formula; symmetry; case; theory; remark; result; experimental value
TaSb2; C2/m; -; GGA-PBEsol; -; minimum nearest-neighbour distance 2.785 angstrom; -
SbGaSe2S; -; sheet; GGA-PBEsol; -; electron effective mass m* 0.33 m_e; -
caesium silver indium chloride double perovskite; -; -; RPBE; -; enthalpy of formation -1.62 eV atom⁻¹; -
kesterite copper zinc tin sulphide; -; Cr substitutional on Sn, on 1 of 4 sublattice sites; WC; doubtful: it includes the strain energy of another functional's geometry; energy of substitution 0.01 eV; -
BaCaTi2O6; P4/mmm; -; rigid-ion Morse (force field); -; volume 12.1 Å3/atom; -
MgPbSSe(11-20) surface; R3m; film thickness 8.1 Å; GGA-PBE; -; electron affinity (EA) 3.24 eV; -
L12 LaTl3(111) surface; Pm-3m; film thickness 8.3 Å; PW91; -; N(E) within ~0.2 eV of EF 0.945 states/eV per atom; -
ThSbTe; P4/nmm; neutral Te on the Th site, 24 atoms per supercell, pure elements as reference; GGA-PBEsol; -; E_form 3.45 eV; -
KYAl8(010) surface; C2/m; film thickness 4.3 Å; LDA; -; N(E) within ~0.2 eV of EF 0.595 states/eV per atom; -
MgLa6Al; P4/mmm; neutral La vacancy (next to 2 Al, 8 La and 2 Mg), supercell of 32 atoms; r²SCAN; -; N(E) within ~0.4 eV of EF 1.267 states/eV per atom; -
2H-ScCuO2(11-20) surface; P6_3/mmc; film thickness 6.5 Å; r2SCAN+D3(BJ); -; electron affinity (EA) 1.80 eV; -
Ti2NbCo8Al; Pmm2; Pt substitutional on Co (site 2 of 4), on 1 of 16 sublattice sites; r²SCAN; doubtful; "N(E) within ~0.4 eV of EF 1.023 states/eV per atom; spin polarisation of the electronic states near the Fermi level -25.62 %; net spin magnetization integrated over the cell 18.76 μB; maximum atom-resolved spin moment 1.674 μB"; -
MgZnGeO4; Imma; -; HSE06@PBE; -; computed band gap 3.70 eV; -
L12 MnPt3; -; neutral H in an interstitial position, supercell of 32 atoms; GGA-PBE; -; "N(E) within ~0.4 eV of EF 0.748 states/eV per atom; spin polarisation of the electronic states near the Fermi level 27.67 %; net spin magnetization integrated over the cell 34.05 μB"; -
ordered In0.75Ga0.25P; Cm; -; r²SCAN; -; volume 24.3 Å3/atom; -
beta-plumbous oxide; -; sheet, layer count 2; LDA; -; IP 5.05 eV; -
Ti2GaAs3; P-6m2; neutral Ti vacancy, 24-atom cell; GGA-PBE; -; N(E) within ~0.4 eV of EF 0.515 states/eV per atom; -
ordered Sb2S1.5Se1.5; -; sheet; r2SCAN+rVV10; doubtful: it includes the strain energy of another functional's geometry; enthalpy of formation -0.25 eV atom⁻¹; -
ordered Sn0.25Si0.25Ge0.5; Pmm2; -; r²SCAN; -; "N(E) within ~0.4 eV of EF 0.030 states/eV per atom; energy of mixing ΔE_mix (reference states: SnGe and SiGe, both in space group Pmma) 46.05 meV/atom"; -
ordered In0.5Ga0.5N; P3m1; neutral In on the Ga site, supercell of 36 atoms; HSE06@PBE; -; "computed max. energy gap near EF 1.468 eV; computed energy gap between occupied and unoccupied states 1.468 eV"; In0.5Ga0.5N (alloy, wurtzite, P63mc): band gap 1.75 eV (film, 295 K, optical absorption)
SnAl2; P6222; (11-20) surface, 11.2 Å film; PBE+D3(BJ); -; work function Φ 4.15 eV; -
fct CoPt(110) surface; -; film thickness 9.4 Å; GGA-PBE; -; work function Φ 5.08 eV; -
K2O6BrCl; R3m; -; HSE06@PBE; -; "computed max. energy gap near EF 5.922 eV; computed energy gap between occupied and unoccupied states 5.922 eV"; -
trigonal Te; P3121; -; HSE06+D3(BJ); -; computed band gap 0.61 eV; band gap 0.33 eV (298 K)
dibarium nitride(10-11) surface; R-3m; film thickness 6.7 Å; r2SCAN+D3(BJ); doubtful: it includes the strain energy of another functional's geometry; E_surf 0.34 J m-2; -
greenockite (cadmium monosulfide); -; -; PBEsol+D3(BJ); -; "computed max. energy gap near EF 1.173 eV; computed energy gap between occupied and unoccupied states 1.173 eV"; band gap 2.5 eV (wurtzite, bulk)
HfTiSn2S8; C2/m; neutral S vacancy (next to 2 Sn and 1 Ti), supercell of 24 atoms; PW91; -; computed energy gap between occupied and unoccupied states 0.000 eV; -
AuAg; P-6m2; neutral Au interstitial, 36-atom cell; GGA-PBE; doubtful; N(E) within ~0.4 eV of EF 0.285 states/eV per atom; -
monoclinic caustic soda(010) surface; -; film thickness 8.4 Å; HSE06@PBE; -; computed minimum direct band gap 4.307 eV; -
TaWS2Se2; P-6m2; Nb substitutional on Ta, on 1 of 4 sublattice sites; optB88-vdW; -; energy of substitution -0.12 eV; -
ordered GaTe0.5Se0.5; P-3m1; sheet, 1 monolayer; PBE0@PBE; -; computed minimum direct band gap 2.642 eV; GaTe0.5Se0.5 (alloy, monoclinic, C2/m): band gap 1.8 eV (nanostructure, photoluminescence)
manganese disulphide(001) surface; Pa-3; film thickness 5.4 Å; GGA-PBEsol; -; work function Φ 4.78 eV; -